First-principles data

Q: What does r2SCAN+rVV10 give for rhombohedral indium(II) selenide?
A: The calculated VBM–CBM gap is 0.77 eV.
Experiment gives InSe (R3m) a band gap of 1.26 eV (300 K, Photoluminescence).

Q: What does PBEsol0 give for Ga3Al3As3Sb2P (P31m)?
A: The calculated VBM–CBM gap is 2.28 eV.

Task: estimate the HSE06@PBE result for the (11-20) surface of MgZnO2 (P3m1) (9.9 Å film).
Answer: calculated VBM–CBM gap 3.75 eV
Measurements on Mg0.5Zn0.5O (alloy) find a band gap of 4.5 eV (film, metastable solid solution).

Task: estimate the DFT (PBE) result for HgMg4ZnS4Se2 (Cm).
Answer: calculated VBM–CBM gap 1.49 eV

Q: What does DFT (r2SCAN) give for SrAlSiH (P3m1)?
A: The calculated VBM–CBM gap is 0.90 eV.
Experiment gives it a band gap of 0.63 eV (powder, optical absorption).

Task: estimate the DFT (r2SCAN) result for yttrium scandium aluminum nitride (YScAlN3) (P3m1).
Answer: calculated VBM–CBM gap 0.72 eV

Task: estimate the MS2 result for AlIn3GaP3As2 (Pm).
Answer: calculated VBM–CBM gap 0.61 eV

Q: What does DFT (PBE) give for the (110) surface of half-Heusler LuNiSb (F-43m) (6.6 Å film)?
A: The calculated VBM–CBM gap is 0.00 eV.

Q: What does DFT-LDA give for the (11-20) surface of InAlSb2 (P3m1) (11.2 Å film)?
A: The calculated VBM–CBM gap is 0.85 eV.

Q: What does DFT (PBE) give for zinc germanide (Zn3Ge) (I4/mmm)?
A: The calculated VBM–CBM gap is 0.00 eV.

Task: estimate the DFT (PBEsol) result for a (111)-oriented L12 MnNi3 surface (Pm-3m) (8.2 Å film).
Answer: calculated VBM–CBM gap 0.00 eV
When bulk MnNi3 (ordered fcc, Pm-3m) is measured, the band gap is 0 eV (metallic, no gap).

Q: What does LDA (VWN) give for the Th-Al compound ThAl2 (P6/mmm)?
A: The calculated VBM–CBM gap is 0.00 eV.

Task: estimate the HSE06@PBE result for hafnium tin sulfide (Hf2SnS6) (C2/m).
Answer: calculated VBM–CBM gap 1.48 eV

Task: estimate the DFT (PBEsol) result for HfTi3S4O4 (Cmmm).
Answer: calculated VBM–CBM gap 0.00 eV

Task: estimate the DFT-LDA result for a two-dimensional (2D) nanosheet of SnGeS2 (Pmc21) (2 layers).
Answer: calculated VBM–CBM gap 0.97 eV

Q: What does HSE06@PBE give for the (110) surface plane of calcium magnesium germanide (CaMgGe) (F-43m) (4.8 Å film)?
A: The calculated VBM–CBM gap is 0.94 eV.

Q: What does hybrid DFT (HSE06) give for a (11-20)-oriented KCaCO3F surface (P-6m2) (7.7 Å film)?
A: The calculated VBM–CBM gap is 5.37 eV.

Task: estimate the HSE06@PBE result for a two-dimensional (2D) nanosheet of tungsten molybdenum oxide (WMoO6) (Pmn21) (1 layer).
Answer: calculated VBM–CBM gap 2.86 eV

Task: estimate the LAK result for the (111) surface plane of cubic diamond (carbon) (16.5 Å film, hydrogen-capped).
Answer: calculated VBM–CBM gap 3.04 eV
Experiment gives bulk C (diamond, Fd-3m) a band gap of 5.3 eV (298 K).

Task: estimate the rev-vdW-DF2 result for a two-dimensional (2D) nanosheet of CrPI (R3m) (1 layer).
Answer: calculated VBM–CBM gap 0.00 eV

Q: What does RPBE give for a (001)-oriented alpha-PbO2-type germanium(IV) oxide surface (Pbcn) (7.2 Å film)?
A: The calculated VBM–CBM gap is 2.14 eV.
As measured, bulk GeO2 (rutile, P42/mnm) has a band gap of 4.68 eV (10 K, optical absorption).

Q: What does WC give for a (010)-oriented Ba2GeSi surface (Amm2) (10.0 Å film)?
A: The calculated VBM–CBM gap is 0.00 eV.

Q: What does r2SCAN0 give for Tl3VSeS3 (R3m)?
A: The calculated VBM–CBM gap is 3.13 eV.

Task: estimate the HSE06@PBE result for a sheet of WMoSe4 (Pmma) (2 layers).
Answer: calculated VBM–CBM gap 1.63 eV
Experiment gives Mo0.5W0.5Se2 (monolayer, P63/mmc) an optical gap of 1.65 eV (monolayer, 12 K, photoluminescence).

Task: estimate the HSE06@PBE result for YInAl6O12 (P1).
Answer: calculated VBM–CBM gap 5.18 eV

Task: estimate the PBE0@PBE result for zinc-blende aluminium arsenide (F-43m).
Answer: calculated VBM–CBM gap 2.78 eV
When it is measured, the band gap is 2.16 eV.

Q: What does HSE06@PBE give for LiAlO2 (P41212)?
A: The calculated VBM–CBM gap is 6.30 eV.

Q: What does DFT-LDA give for the (111) surface of L12 TiPt3 (Pm-3m) (13.5 Å film)?
A: The calculated VBM–CBM gap is 0.00 eV.

Task: estimate the HSE06@PBE result for a (010)-cut slab of gallium aluminum phosphide (Ga2AlP3) (about 12 Å thick ({110} on the underlying cubic axes), with Sb for the outermost P).
Answer: calculated VBM–CBM gap 0.75 eV

Task: estimate the hybrid DFT (HSE06) result for a (010)-oriented copper silver sulfide surface (Cmcm) (6.7 Å film).
Answer: calculated VBM–CBM gap 1.50 eV
Experiment gives bulk AgCuS (room-temperature orthorhombic (beta), Cmc21) a band gap of 0.9 eV (optical diffuse reflectance).

Q: What does HSEsol give for barium cerium tin oxide (Ba2CeSnO6) (P4/mmm)?
A: The calculated VBM–CBM gap is 4.29 eV.

Q: What does PBEsol0 give for ZnCdSSe (Pm)?
A: The calculated VBM–CBM gap is 2.21 eV.
Experimentally, Cd0.5Zn0.5S0.5Se0.5 (wurtzite, P63mc) has a band gap of 2.43 eV (film, 300 K, optical transmission).